DFT results

According to r2SCAN, WFe3Si2 [#123] (pressurized to 6 GPa) has a volume per atom of 10.9 Å³ per atom.
According to PET-OMat-S+D3(BJ) (machine-learned potential), Hf3ZrS8 [#166] has a volume per atom of 22.1 Å³ per atom.
At the HSE06 level, MnNiZn2 [#139] (pressurized to 3 GPa) (remark: doubtful: it relaxed to a cell whose proportions differ from the given one's by over 8%) shows a DOS near EF (about ±0.2 eV) of 0.234 states/eV per atom, a spin polarization near EF of 3.55 % and a highest spin magnetic moment among all atomic sites of 4.266 μB.
At the HSE06 level, Ba2Pt3CuSn4 [P-4m2] shows a volume per atom of 24.0 Å³ per atom.
At the r2SCAN level, La3Pt3InGaSn [#6] (-3% biaxial strain parallel to (100)) shows an a of 7.695 Å, a b of 4.063 Å, a cell parameter along the c axis of 7.366 Å, a density ρ of 10.67 g/cc, a mean nearest-neighbour distance of 2.838 Å and a minimum first-shell distance around In of 2.863 Å.
At the PBEsol level, TaFe6Ga [P4/mmm] (+1.5% uniaxial strain along [001]) shows a volume per atom of 12.0 Å³ per atom.
According to vdW-DF2, MoSe2 [#12] (+0.75% biaxial strain parallel to (100)) has a volume per atom of 24.0 Å³ per atom.
At the HSE12s level, Zr4HfSiN2 [P-6m2] (+1.2% biaxial strain in the (0001) plane) shows a DOS near EF (about ±0.2 eV) of 0.542 states/eV per atom.
At the PBEsol level, CoNi5 [#65] shows a DOS near EF (about ±0.2 eV) of 1.377 states/eV per atom, a spin polarization near EF of -77.02 %, a highest spin magnetic moment among all atomic sites of 1.707 μB, an E_MCA (positive: easy axis, negative: easy plane) of 0.002 meV atom⁻¹, a magnetocrystalline anisotropy energy density (positive for an easy axis) of 0.035 MJ/m³ and an orbital magnetic moment of the most magnetic element of 0.084 μB.
According to DD-r2SCANH, BaSeP2O8 [C2/m] (-4.5% biaxial strain in the (001) plane, other dimensions held) has a theoretical lowest direct bandgap of 5.374 eV.
According to r2SCAN, V3GaC2 [P63/mmc] has a theoretical band-gap energy of 0.00 eV.
At the r2SCAN level, HfAg [#129] ([100], [001] shear strain component = +1.5%) shows a R at 589 nm of 55.17 %, a n at 589 nm of 3.826, an imaginary refractive index (589 nm) of 3.293, a n at 193 nm of 1.775 and an imaginary refractive index (193 nm) of 1.785.
At the PBEsol level, AgVI4 [C2] shows a net spin moment of 0.00 μ_B/atom.
At the PBEsol+SOC level, Eu4Sb2O [I4/mmm] shows a highest spin magnetic moment among all atomic sites of 6.594 μB and a max. abs. orbital moment on a single atom of 0.288 μB.
At the LDA level, TiMnCoGa [#216] (-2.4% biaxial strain parallel to (001)) shows an orbital magnetic moment of the most magnetic element of 0.047 μB, a ΔE vs. the undeformed cell of 14.61 meV atom⁻¹ and a mean in-plane stress σ∥ (positive = tensile) of -7.848 GPa.
According to SOGGA11, La2Co2PbGe3Si2 [#45] (remark: doubtful: it includes the strain energy of another functional's geometry) has an energy difference ΔE with respect to the C2 ordered configuration of -6.121 meV atom⁻¹.
At the PBEsol level, Ga4AlP2As3 [#44] shows a polycrystalline P-wave velocity of 5.487 km/s, a polycrystalline transverse sound velocity of 3.173 km/s and a Debye characteristic temperature from elastic data of 376.0 K.
According to r2SCAN, Ca3ZnO4 [#38] has a CBM effective mass of 0.41 mₑ.
At the LDA level, AgPdSn [#216] (in the AgAuSn lattice) shows a DOS near EF (about ±0.2 eV) of 0.449 states/eV per atom, a mean carrier speed at the Fermi energy of 9.746 10⁵ m/s, a polycrystalline shear modulus in the Voigt-Reuss-Hill approximation of 11.40 GPa, a VRH Young's modulus of 32.54 GPa, a c11 of 87.42 GPa and a c12 of 67.39 GPa.
According to HSE06, Mg3YTe4 [#65] (+3% biaxial strain parallel to (001)) has a theoretical band-gap energy of 0.00 eV.
According to HSE06, BaPdGa6 [P4/mmm] (+2% biaxial strain in the (001) plane) has a DOS near EF (about ±0.2 eV) of 0.300 states/eV per atom.
According to r2SCAN, Ba4SbTe2I [#139] has a c33 of 57.84 GPa, a c44 of 10.39 GPa, a Poisson's ratio from the Hill-averaged bulk and shear moduli of 0.256, a polycrystalline P-wave velocity of 3.157 km/s, a polycrystalline transverse sound velocity of 1.808 km/s and a Debye characteristic temperature from elastic data of 168.5 K.
At the r2SCAN level, Fe2C [#140] shows a DOS near EF (about ±0.2 eV) of 0.694 states/eV per atom, a spin polarization near EF of -7.78 % and a highest spin magnetic moment among all atomic sites of 2.453 μB.
According to vdW-DF2, ZnPb2S2Se [#5] (remark: without LO-TO splitting) has a highest-frequency Γ mode without LO–TO splitting of 249 1/cm.
According to PBEsol, LaRu4Sb12 [Im-3] has a DOS near EF (about ±0.4 eV) of 0.506 states/eV per atom.
At the r2SCAN level, Ca2LaYMg4Si4 [#12] shows a volume per atom of 22.6 Å³ per atom.
At the AM05 level, AlB2-type NbB2 [P6/mmm] (+4.5% shear strain between [11-20] and [0001]) shows a R at 589 nm of 69.59 %, a n at 589 nm of 2.061, an imaginary refractive index (589 nm) of 4.212, a n at 193 nm of 2.453 and an imaginary refractive index (193 nm) of 2.222.
At the PET-OMat-S (machine-learned potential) level, D0a MoNi3 (+2.4% biaxial strain parallel to (010)) shows a volume per atom of 12.2 Å³ per atom. In the lab, unstrained MoNi3 (Pmmn) shows a volume of 11.90 Å³/atom (diffraction).
According to rVV10, W2TiTe6 [#187] has a volume per atom of 28.0 Å³ per atom.
According to PBEsol, HgZn5STe3Se2 [#6] has a ΔHf of -0.46 eV per atom.
At the TPSS level, InScN2 [#26] (in the InGaN2 lattice) shows a theoretical band-gap energy of 2.00 eV.
At the r2SCAN level, CeIrAl4Ga2 [#123] ([110], [001] shear strain component = +6.75%) shows a mean nearest-neighbour distance of 2.545 Å, a minimum first-shell distance around Al of 2.492 Å and a longest Al–X distance (X = first-shell neighbor) of 3.080 Å.